First-principles data

Mg2CdZnO4 (Cmmm) by DFT-PBEsol → E$_{form}$ -1.93 eV atom⁻¹
Nb2Rh2AlSb (I-42d) by DFT-PBEsol → E$_{form}$ -0.53 eV atom⁻¹
SrCaAuN (Cmcm, orthorhombic) by SevenNet-l3i5 (machine-learned potential) → E$_{form}$ -0.78 eV atom⁻¹
AgH$_{4}$C$_{2}$N$_{3}$Se$_{2}$ (P2$_{1}$/c, monoclinic) by HSE06+D3(BJ) (remark: doubtful: it includes the strain energy of another functional's geometry) → E$_{form}$ -0.07 eV atom⁻¹
ZrSn$_{3}$S$_{7}$Se (R3m, rhombohedral) by DFT-r2SCAN → E$_{form}$ -0.76 eV atom⁻¹
PbCuTiH6 (F-43m) by DFT-r2SCAN (remark: doubtful: it includes the strain energy of another functional's geometry) → E$_{form}$ 0.23 eV atom⁻¹
Au$_{2}$CdGeS$_{4}$ (Pmn2$_{1}$, orthorhombic) by DFT-PBEsol → E$_{form}$ -0.23 eV atom⁻¹
TiSn$_{2}$NbSe$_{3}$S$_{5}$ (Pm, monoclinic) by r2SCAN+D3(BJ) → E$_{form}$ -0.85 eV atom⁻¹
Pb$_{6}$CdSnSe$_{8}$ (P2/m, monoclinic) by PET-OMAD-S (machine-learned potential) → E$_{form}$ -0.51 eV atom⁻¹
germanium(II) selenide (Pmma, orthorhombic) by MACE-MPA-0 (machine-learned potential) (remark: doubtful: it includes the strain energy of another functional's geometry) → E$_{form}$ -0.20 eV atom⁻¹ [experiment: GeSe (Pnma): formation enthalpy = -50.3 kJ/mol, or -0.26066 eV/atom (298.15 K)]
Rh$_{3}$Co$_{13}$ (Cmm2, orthorhombic) by SevenNet-0 (machine-learned potential) → E$_{form}$ 0.00 eV atom⁻¹
In$_{3}$Ga$_{2}$N$_{2}$Sb$_{3}$ (C2, monoclinic) by PET-MAD-S 1.6 (machine-learned potential) → E$_{form}$ -0.07 eV atom⁻¹
LaCdPO (R-3m, rhombohedral) by DFT-PBEsol → E$_{form}$ -1.84 eV atom⁻¹
CrPSe4 (C2/m) by BEEF-vdW (remark: doubtful: it includes the strain energy of another functional's geometry) → E$_{form}$ -0.21 eV atom⁻¹
ZnAl4Sb4Te (R3m) by vdW-DF2 (remark: doubtful: it includes the strain energy of another functional's geometry) → E$_{form}$ -0.34 eV atom⁻¹
RbBiS$_{2}$ (R-3m, rhombohedral) by PET-OMat-S (machine-learned potential) → E$_{form}$ -0.77 eV atom⁻¹
ordered GeS$_{0.25}$Se$_{0.25}$Te$_{0.5}$ (Fmm2, orthorhombic) by DFT-HSE06 → E$_{form}$ -0.06 eV atom⁻¹
FePt5 (Cmmm) by PET-OMat-S (machine-learned potential) → E$_{form}$ -0.16 eV atom⁻¹
TaMo2Se6 (Cm) by r2SCAN+D3(BJ) → E$_{form}$ -0.81 eV atom⁻¹
Li2InAlS2TeSe (P1) by DFT-r2SCAN (remark: doubtful: it includes the strain energy of another functional's geometry) → E$_{form}$ -1.14 eV atom⁻¹
C4H4S2 (P21) by r2SCAN+rVV10 → E$_{form}$ 0.19 eV atom⁻¹
LaLuP$_{2}$ (Imma, orthorhombic) by WC (remark: doubtful: it includes the strain energy of another functional's geometry) → E$_{form}$ -1.54 eV atom⁻¹
As$_{5}$P, 2D form by WC (remark: doubtful: it includes the strain energy of another functional's geometry) → E$_{form}$ 0.13 eV atom⁻¹
Fe$_{6}$IrPtAl$_{8}$ (I4/mmm, tetragonal) by DFT-PBEsol → E$_{form}$ -0.54 eV atom⁻¹
AgCu (P4/mmm, tetragonal) by DFT-r2SCAN → E$_{form}$ 0.12 eV atom⁻¹
Zr4C2PSe (P-6m2) by DFT (LDA) (remark: doubtful: it includes the strain energy of another functional's geometry) → E$_{form}$ -1.26 eV atom⁻¹
RbAs$_{4}$N$_{3}$O$_{6}$ (P6/mmm, hexagonal) by vdW-DF-C09 (remark: doubtful: it includes the strain energy of another functional's geometry) → E$_{form}$ -0.95 eV atom⁻¹
Ga$_{2}$AlPAs$_{2}$ (P3m1, trigonal) by DFT-PBEsol → E$_{form}$ -0.38 eV atom⁻¹
ordered Sn$_{0.5}$Ge$_{0.5}$Sc$_{2}$S$_{4}$ (R3m, rhombohedral) by DFT (LDA) (remark: doubtful: it includes the strain energy of another functional's geometry) → E$_{form}$ -1.50 eV atom⁻¹
Co3AgCu3 (Imm2) by DFT-PBEsol → E$_{form}$ 0.19 eV atom⁻¹
aluminium antimonide (Cmcm, orthorhombic) by DFT-PBEsol → E$_{form}$ 0.01 eV atom⁻¹ [experiment: AlSb (F-43m): formation enthalpy = -50.4 kJ/mol (298 K, tabulated standard enthalpy)]
La$_{2}$HfN$_{2}$S$_{2}$ (I4/mmm, tetragonal) by DFT-PBEsol → E$_{form}$ -2.02 eV atom⁻¹